DFT results

Within HSE, BaMgBiF [P4/nmm] (-2% biaxial strain in the (001) plane) is found to have a calculated band gap of 1.54 eV. In the lab, unstrained BaMgBiF (LaOAgS-type (1111) tetragonal, P4/nmm) shows a band gap of 0.9 eV (powder, diffuse reflectance).
Within GGA-PBEsol, CaCu2SiSe4 [I-42m] is found to have a V/N of 22.6 A^3/atom.
monoclinic ZnC₄H₄S₄ [C2, monoclinic] was studied in r²SCAN, where its V/N equals 16.8 A^3/atom.
Within HSE, orthorhombic Ru₃Al₅ [Pmm2, orthorhombic] is found to have a density of states within about 0.2 eV of the Fermi energy of 0.487 states/eV per atom.
Within GGA-PBEsol, tetragonal Al₄GeAs₂Se [I-42m, tetragonal] is found to have an elastic modulus C44 of 45.02 GPa, a highest Gamma-point phonon wavenumber of the calculated cell of 377.9 cm-1, a Poisson's ratio (Voigt–Reuss–Hill average) of 0.274, a polycrystalline longitudinal sound velocity of 5.548 km s⁻¹, a transverse wave speed cT in a polycrystalline solid of 3.096 km s⁻¹ and an elastic Debye temperature θD of 359.7 K.
hexagonal ordered WSe₁.₅Te₀.₅ [P-6m2, hexagonal] was studied in r2SCAN+D3(BJ), where its enthalpy of formation equals -0.46 eV per atom.
monoclinic ordered ZnS₀.₈Se₀.₂ [Cm, monoclinic] was studied in GGA-PBEsol, where its enthalpy of formation equals -0.79 eV per atom.
Within WC, tetragonal GaAl₂As₂Sb [I-4m2, tetragonal] (+2.25% uniaxial strain along [100]) is found to have a calculated band gap of 0.75 eV.
monoclinic SbS₂ [C2/m, monoclinic] was studied in PBEsol+D3(BJ), where its V/N equals 20.9 A^3/atom.
orthorhombic RhPt₃ [Pmmm, orthorhombic] was studied in PET-MAD-S 1.6 (machine-learned potential), where its enthalpy of formation equals -0.04 eV per atom.
Within PBEsol+DMFT, Au3NbTe4 [P-43m] (-3% biaxial strain in the (110) plane) is found to have a maximum dynamically screened moment of a d shell in the paramagnetic state of 0.000 μB and a largest equal-time local magnetic moment of any d shell of 1.747 μB.
cubic BP (boron phosphide) [Fm-3m, cubic] was studied in HISS, where its calculated band gap equals 0.00 eV. When BP (zinc blende, F-43m) is measured, the band gap is 2.0 eV.
Within WC, tetragonal Pt₅InGa [P4/mmm, tetragonal] is found to have a density of states within about 0.2 eV of the Fermi energy of 0.708 states/eV per atom.
Within AM05, orthorhombic MgTi₂Pt₂ [Immm, orthorhombic] (on the lattice of MgSc2Pt2) is found to have a calculated band gap of 0.00 eV.
Within LDA, orthorhombic Rb₂MgI₃Cl [Immm, orthorhombic] is found to have an enthalpy of formation of -1.89 eV per atom.
Cs2Li2ThO4 [C2/m] was studied in GGA-PBEsol, where its transverse wave speed cT in a polycrystalline solid equals 1.942 km s⁻¹ and its elastic Debye temperature θD equals 251.3 K.
tetragonal Y₃Co₂Ga [P4/mmm, tetragonal] (-2.25% biaxial strain in the (001) plane) was studied in SevenNet-l3i5 (machine-learned potential), where its V/N equals 19.9 A^3/atom.
Within MS0, orthorhombic Hf₂AuNi [Amm2, orthorhombic] (remark: doubtful: it includes the strain energy of another functional's geometry) is found to have an enthalpy of formation of -0.54 eV per atom.
Within HSE, rhombohedral Ca₄N₂HCl [R-3m, rhombohedral] is found to have a me* of 0.81 m_0.
Within RS-DDH, orthorhombic ordered In₀.₅Al₀.₅N [Pmn2₁, orthorhombic] is found to have a calculated Eg^dir of 2.428 eV. Experiment gives In0.5Al0.5N (alloy, wurtzite, P63mc) an optical gap of 2.56 eV (film, sputtered on sapphire, degenerate n-type 10^20-10^21 cm-3, Burstein-Moss shifted).
CdZn3O4 [P-4m2] (+1% uniaxial strain along [001], other dimensions held) was studied in HSE, where its mean distance to the closest neighbouring atom equals 2.017 Å, its minimum distance from Zn to its nearest neighbors equals 1.993 Å and its longest Zn bond length in the first coordination shell equals 1.994 Å.
Within TPSS, trigonal Ti₆O [P-31m, trigonal] is found to have a calculated band gap of 0.00 eV.
Within PET-MAD-S 1.6+D3(BJ) (machine-learned potential), trigonal Cd₅HgSe₃Te₃ [P3m1, trigonal] is found to have a V/N of 31.5 A^3/atom.
trigonal Ca₂Al₂Se₅ [P-3m1, trigonal] (+1.5% biaxial strain in the (0001) plane) was studied in PBEsol+D3(BJ) (remark: without LO-TO splitting), where its highest Γ-point phonon frequency equals 465 cm-1.